First-principles data

We ran PBEsol on the barium strontium arsenide BaSr2As2 (P-3m1, #164) and found that its bulk modulus B is 31 GPa.
We ran PBEsol on Sc2MnNi2Sn intermetallic (P-3m1, #164) and found that its V/N is 15.5 Å3/atom.
When the titanium tantalum carbide TiTaC (R3m, #160) is calculated with PBEsol, the bulk modulus B is 198 GPa.
When the titanium vanadium carbide Ti4VC4 (I4/m, #87) is calculated with r²SCAN, the formation energy from the elements is -0.92 eV per atom.
We ran SCAN on NbPtCu2 (P4/mmm) and found that its formation energy from the elements is -0.12 eV per atom.
We ran SevenNet-0+D3(BJ) (machine-learned potential) on K2La2SSe3 (P3m1, #156) and found that its G_VRH is 18.09 GPa, its E_VRH is 46.66 GPa, its elastic stiffness constant C11 is 62.94 GPa, its elastic stiffness constant C12 is 26.37 GPa, its elastic stiffness constant C13 is 24.62 GPa and its elastic stiffness constant C33 is 56.76 GPa.
When Pb2TiSe2S2 (Fmm2) is calculated with mTASK, the theoretical band gap is 2.53 eV.
When delafossite PdCoO2 (R-3m, #166) (under an applied pressure of 7.5 GPa) is calculated with r²SCAN+rVV10, the density of states within about 0.2 eV of the Fermi energy is 0.109 states/eV per atom, the unscreened plasma energy averaged over polarisation directions is 3.963 eV, the Drude ħω_p (ab-plane component) is 4.851 eV, the bulk resistivity × MFP, directional mean is 22.68 10⁻¹⁶ Ω m², the ρλ perpendicular to the c-axis is 15.14 10⁻¹⁶ Ω m² and the ρ × λ parallel to the c axis is 6381 10⁻¹⁶ Ω m². When PdCoO2 (R-3m) is measured, the plasma energy is 4.13 eV (in the basal plane, at 295 K, from the optical conductivity, on a single crystal). When PdCoO2 (R-3m) at ambient pressure is measured, the plasma energy is 4.09 eV (single crystal, in the basal plane, Drude fit to the optical conductivity).
When the lanthanum rhodium arsenide LaRhAs (I41md, #109) (biaxially strained by -1.5% in the (001) plane) is calculated with HSE06 (remark: without LO-TO splitting), the maximum zone-center phonon frequency (no LO-TO splitting) is 248 cm^-1.
We ran optB88-vdW on the barium bismuth niobium oxide Ba2BiNbO6 (R-3, #148) and found that its theoretical minimum direct band gap is 2.231 eV. As measured, Ba2BiNbO6 (double perovskite, R-3) has a smallest direct gap of 3.24 eV (film, UV-vis transmission and reflection).
We ran PBEsol on ZrTa5Pt2 intermetallic (P-4m2, #115) and found that its formation energy from the elements is -0.45 eV per atom.
When Ba2CoGa (R3m) is calculated with r²SCAN (remark: without LO-TO splitting), the maximum zone-center phonon frequency (no LO-TO splitting) is 187 cm^-1.
We ran HSE06 on the scandium sulfide Sc4S (R-3m, #166) and found that its V/N is 22.8 Å3/atom.
We ran HSE06 on LaCaCu2Ga2 intermetallic (P-3m1, #164) (remark: doubtful: it includes the strain energy of another functional's geometry) and found that its formation energy from the elements is -0.40 eV per atom.
We ran r²SCAN on InAlPSb (R3m, #160) (biaxially strained by -2.4% in the (0001) plane) and found that its density of states within about 0.2 eV of the Fermi energy is 0.065 states/eV per atom, its strain energy Es is 12.33 meV atom⁻¹ and its average in-plane stress (tensile positive) is -3.036 GPa.
When zinc-blende BeSe (F-43m) (+2.4% biaxial strain in the (111) plane) is calculated with PBEsol (remark: without LO-TO splitting), the maximum zone-center phonon frequency (no LO-TO splitting) is 503 cm^-1. When BeSe (F-43m) is measured, the highest zone-centre phonon is 501 cm⁻¹ (film, Raman scattering).